Simulation summary

crystal, symmetry, case, theory, remark, result, experimental value
trigonal SiSn, "P3m1, #156", -, PBEsol, -, calculated gap between the highest occupied and lowest unoccupied levels 0.037 eV, -
trigonal Ti2CrN3, "P-3m1, #164", "tungsten on the titanium site, 25% W-doped", LDA, -, N(E) within ~0.4 eV of EF 0.711 states/eV per atom; spin polarisation of the electronic states near the Fermi level 4.92 %; net magnetic moment of the simulation cell (spin only) 1.961 μB; maximum atom-resolved spin moment 1.749 μB, -
tetragonal SnSiO4, "P-42_1m, #113", "neutral silicon vacancy defect, supercell size: 24 atoms, reference: pure elements", LDA, -, ΔEf 14.58 eV, -
orthorhombic Si7C4Ge3, "Imm2, #44", -, PBE, -, N(E) within ~0.4 eV of EF 0.168 states/eV per atom, -
trigonal TiSnS4, "P-3m1, #164", "neutral antisite sulfur on the tin sublattice, supercell size: 24 atoms, reference: pure elements", optB86b-vdW, doubtful: it includes the strain energy of another functional's geometry, ΔEf 2.29 eV, -
monoclinic Ti3CN2(100) surface, "C2/m, #12", 13.5 Å thick, PBEsol, -, N(E) within ~0.2 eV of EF 0.339 states/eV per atom, -
In6Al2SbAs7, Amm2, -, MACE-MPA-0 (machine-learned potential), -, longitudinal wave speed cL in a polycrystal 4.093 km s⁻¹; S-wave velocity of the polycrystalline material 2.117 km s⁻¹; Debye temperature from elastic constants 230.4 K, -
BaSrHf2O6, Cmmm, "neutral O vacancy (site 2 of 2), 30-atom cell, from the pure elements", PBE, -, ΔEf 6.55 eV, -
CdInGaSe4, I-4, -, PBEsol, -, C33 48.29 GPa; C44 25.22 GPa; maximum phonon frequency at Γ (simulation cell) 249.4 cm^-1; ΔE_mix vs. I-4 CdIn2Se4 and I-4 CdGa2Se4 -2.546 meV per atom; Poisson's ratio (Voigt–Reuss–Hill average) 0.267; longitudinal wave speed cL in a polycrystal 3.259 km s⁻¹, -
tetragonal K2AlF5, "P4/mmm, #123", "mercury on the aluminum site, site fraction 1/4", HSE06@PBE, -, calculated width of the largest electronic gap close to EF 4.399 eV; calculated gap between the highest occupied and lowest unoccupied levels 2.156 eV; net magnetic moment of the simulation cell (spin only) 1 μB; maximum atom-resolved spin moment 0.306 μB, -
rhombohedral W2Si3C5, "R3m, #160", "boron on the silicon site (site 2 of 3), site fraction 1/12", PET-OMat-S (machine-learned potential), -, substitution energy 1.53 eV, -
2H delafossite CuInO2, -, -, MACE-MPA-0+D3(BJ) (machine-learned potential), -, volume 14.0 Å^3/atom, CuInO2 (R-3m): volume = 13.60 Å³/atom (diffraction)